Mo2WSi6 (space group C222, orthorhombic), (010) plane strained biaxially by -1.5% by HSEsol -> computed min. direct gap 1.086 eV
HfSnO4 (space group Pmn21), at 20 GPa by HSEsol -> computed min. direct gap 5.106 eV
trigonal Se by r²SCAN -> computed min. direct gap 1.265 eV; vs lab value: smallest direct gap 1.95 eV (at an unstated temperature)
AlSc2N3 (space group Immm, orthorhombic), +6.75% shear, axes [001] and [100] by GLLB-SC -> computed min. direct gap 3.023 eV
BiKO2 (space group R-3m, rhombohedral), lattice fixed to that of RbBiO2 by PBE+D3(BJ) -> computed min. direct gap 1.692 eV
Cu2InAlSe4 (space group P-3m1) by HSE06 -> computed min. direct gap 1.708 eV
ordered Mg0.75Cd0.25O (space group Cm, monoclinic), under 2 GPa pressure by LDA -> computed min. direct gap 1.419 eV
wurtzite AlAs (space group P63mc, hexagonal), under uniaxial strain of -2.4% in the [11-20] direction by GW (G0W0@PBE) -> computed min. direct gap 2.432 eV; vs lab value: unstrained AlAs (F-43m): smallest direct gap 3.02 eV
RbLiClBr (space group R3m) by B3LYP -> computed min. direct gap 5.986 eV
PbSrF4 (space group P4/mmm, tetragonal) by HSE06@PBE -> computed min. direct gap 6.441 eV
CsPbClBr2 (space group P4/mmm) by GW (G0W0@LDA) -> computed min. direct gap 2.951 eV; vs lab value: CsPbClBr2 (alloy, Pnma): band gap 2.59 eV
YbTe (space group Fm-3m) by HSE06+SOC -> computed min. direct gap 1.060 eV